{"formula": "Pb3Ru4Mn", "sg": "I4/mmm", "xc": "DFT-HSE06", "magnetic moment [Bohr magnetons per atom]": 0.00}
{"formula": "V4Se7S", "sg": "P3m1", "case": "FM", "xc": "rVV10", "magnetic moment [Bohr magnetons per atom]": 0.32}
{"formula": "Cu3Au4Fe", "sg": "Pmmm", "xc": "DFT-r2SCAN", "magnetic moment [Bohr magnetons per atom]": 0.40}
{"formula": "MnNi2In3", "sg": "P4/mmm", "xc": "TM", "magnetic moment [Bohr magnetons per atom]": 0.00}
{"formula": "Zn3Mn2Hf", "sg": "P4/mmm", "case": "at the lattice parameters of HfTi2Zn3", "xc": "HSEsol", "magnetic moment [Bohr magnetons per atom]": 1.38}
{"formula": "LiEuTeF", "sg": "P4/nmm", "xc": "DFT-r2SCAN", "magnetic moment [Bohr magnetons per atom]": 1.75}
{"formula": "Zn7Mn", "sg": "R-3m", "xc": "DFT-r2SCAN", "magnetic moment [Bohr magnetons per atom]": 0.00}
{"formula": "NbVO4", "sg": "Cmm2", "case": "spin spiral, turn angle 120°", "xc": "DFT-PBEsol", "magnetic moment [Bohr magnetons per atom]": 0.00}
{"formula": "MnGaGe", "sg": "P4/nmm", "case": "+3.6% biaxial strain in the (001) plane, other dimensions held", "xc": "WC", "magnetic moment [Bohr magnetons per atom]": 0.57, "measured": "unstrained MnGaGe (P4/nmm): saturation moment per atom = 0.5533 μB (4.2 K, saturation magnetization)"}
{"formula": "VFeSc2O6", "sg": "R3", "case": "(0001) biaxial strain, ε = -0.8%", "xc": "DFT-r2SCAN", "remark": "doubtful: the run may have ended in a false, metastable or unconverged electronic or spin state", "magnetic moment [Bohr magnetons per atom]": 0.64}
{"formula": "VTi2HfO8", "sg": "C222", "xc": "SCAN", "magnetic moment [Bohr magnetons per atom]": 0.08}
{"formula": "Sn3MnSr", "sg": "Pm-3m", "xc": "DFT-PBEsol", "remark": "not the ground state", "magnetic moment [Bohr magnetons per atom]": 0.00}